First-principles data

At the DFT (PBEsol) level, Li₂MgSiS₄ [I-42m, #121] shows a hole mass (harmonic mean over directions) of 1.424 m_e, a shear modulus (Hill average) of 18.57 GPa, a Young's modulus (Hill average) of 49.09 GPa, an elastic constant C11 of 68.13 GPa, an elastic constant C12 of 45.24 GPa and an elastic constant C13 of 35.13 GPa.

According to optB88-vdW, a sheet of Nb2Se3 [P3m1] (3 layers) (remark: doubtful) has a work function of 5.39 eV.

According to B3LYP, S_Te (next to 2 Pb and 4 Sn) in SnPbSeTe [P2/m, #10] (with 12.5% sulfur) has a calculated widest gap near the Fermi level of 0.990 eV and a calculated gap between filled and empty levels of 0.990 eV.

According to DFT (PBEsol), Au_Ag× (next to 4 Te) in Ag₅AuTe₈ [I-4, #82] (28-atom simulation cell, with respect to the elemental phases) has a formation energy of 0.20 eV.

According to hybrid DFT (HSE06), Mo_Co in fluorite-type CoSi₂ [Fm-3m, #225] (1 out of 8) has a density of states within about 0.4 eV of the Fermi level of 0.179 states/eV per atom.

According to mBEEF, NbTiSi₄ [C2/m, #12] has a density of states within about 0.4 eV of the Fermi level of 0.382 states/eV per atom.

At the WC level, Bi₄LaBa₁₅Se₈ [Pm, #6] shows a density of states within about 0.4 eV of the Fermi level of 0.670 states/eV per atom.

According to HSEsol, the (001) surface plane of InSc₂N₃ [Cmcm, #63] (9.1 Å slab) has an ionization energy of 4.63 eV.

According to DFT (PBEsol), the (001) surface plane of thenardite-type Cd₂SiO₄ (5.9 Å slab) has a surface energy of 0.82 J/m2.

According to DFT (LDA), the (010) surface of LaZn2GaGe [Imm2] (6.4 Å film) has a work function of 4.19 eV.

At the HSE06+BSE level, a 2D form of GeTe [P3m1, #156] (1-layer) shows a binding energy of the lowest direct exciton of 0.578 eV and an energy of the lowest bright exciton of 2.047 eV.

At the MS-PBEl level, the (100) surface of BaPd2Al [Pmmn] (6.5 Å film) (remark: doubtful: it includes the strain energy of another functional's geometry) shows a surface energy of 0.89 J/m2.

At the MS0 level, Bi₂Ca₃Sr₂O₂ [P-4m2, #115] shows a formation energy of -1.82 eV/atom.

According to DFT (r2SCAN), Sr3LiPd3 [Cmcm] has a formation energy of -0.55 eV/atom.

At the PET-OMat-S (machine-learned potential) level, v_Sr× in Pb₃SrTe₄ [Cmmm, #65] (32-atom simulation cell, with respect to the elemental phases) shows a formation energy of 4.51 eV.

According to HSEsol, the (110) surface plane of SnCaSr [F-43m, #216] (16.3 Å slab) (remark: doubtful: it includes the strain energy of another functional's geometry) has a surface energy of 0.60 J/m2.

At the SCAN level, Nb substituting for Mg in Mg2SiO4 [I41/amd] (1 in 8) shows a calculated widest gap near the Fermi level of 3.019 eV and a calculated gap between filled and empty levels of 0.680 eV. Experimentally, undoped Mg2SiO4 (Pnma) has an optical gap of 8.4 eV (optical absorption and reflectivity).

According to DFT (LDA), Te_Se× (site 3 of 3) in MoTiSe₃Te [P3m1, #156] (supercell of 24 atoms) has a density of states within about 0.4 eV of the Fermi level of 0.384 states/eV per atom.

According to AM05, the (110) surface plane of AgPd₂Sb [Fm-3m, #225] (9.1 Å slab) (remark: doubtful) has a density of states within about 0.2 eV of the Fermi level of 0.480 states/eV per atom.

At the GAM level, Ti3NbRu4 [P4/mmm] shows a calculated band gap of 0.00 eV.

According to hybrid DFT (HSE06), a (010) thin film of AlZn₂Au₂ (≈14-Å-thick layer with the outermost Au substituted by Cu, indices in the ordered crystal's lattice basis) has a calculated band gap of 0.00 eV.

At the r2SCAN+rVV10 level, vanadium incorporated on the Mo sublattice (site 2 of 3) in ordered W₀.₂₅Mo₀.₇₅S₀.₅Se₁.₅ [Pm, #6] (1 out of 6) (remark: doubtful: the moment doesn't fit the electron count, so bands are partly filled on this k-mesh) shows a net spin moment of the cell of 0.784 μB and a largest spin moment on one atom of 0.506 μB.

According to OFR2, Sn_Bi× in SnBi₂PbO₆ [R-3, #148] (40-atom simulation cell, with respect to the elemental phases) (remark: doubtful: the cells may differ in a second way, such as a distortion that only some of them made, so their differences needn't come from the stated change) has a formation energy of -0.02 eV.

According to DFT (r2SCAN), Pt_Ag in CuAgLa₂ [Pmn2₁, #31] (1 out of 8) has a density of states within about 0.4 eV of the Fermi level of 0.849 states/eV per atom.

At the SevenNet-0 (machine-learned potential) level, ZnPtSr₂ [P2₁/m, #11] shows a lowest optical phonon at the zone centre (negative if imaginary) of 39.41 cm⁻¹.

At the optPBE-vdW level, the (11-20) surface of LaAuCu2 [R3m] (8.6 Å film) (remark: doubtful: it includes the strain energy of another functional's geometry) shows a surface energy of 1.06 J/m2.

According to DFT (r2SCAN), the (001) surface of NiB [Pnma] (11.8 Å film) has a work function of 4.79 eV.

According to hybrid DFT (HSE06), Cd_Al (12-fold site) in Al₅RhY [P4/mmm, #123] (with 10% cadmium) has a density of states within about 0.4 eV of the Fermi level of 0.229 states/eV per atom.

At the DFT (LDA) level, v_Sr× in YSr₄Se₅ [I4/m, #87] (supercell of 30 atoms) shows a density of states within about 0.4 eV of the Fermi level of 0.181 states/eV per atom.

At the MACE-MPA-0 (machine-learned potential) level, Ti4PbSiN2 [P2/m] shows an energy of mixing from Ti2PbN and Ti2SiN in the R-3m structure of 39.18 meV/atom.

According to DFT (r2SCAN), Hf₄Cu₄Ge₂Si₂Bi₃Sb [Fmm2, #42] has a density of 10.41 g/cm³, a mean distance to the nearest neighbour of 2.719 Å, a lattice constant a of 7.664 Å, a lattice constant b of 7.666 Å, a lattice constant c of 20.83 Å and a mean distance from Sb to its 8 nearest neighbours of 2.805 Å.

According to DFT (PBEsol), the (11-20) surface plane of MoHfN₂ [P-6m2, #187] (7.3 Å slab) has a density of states within about 0.2 eV of the Fermi level of 0.549 states/eV per atom.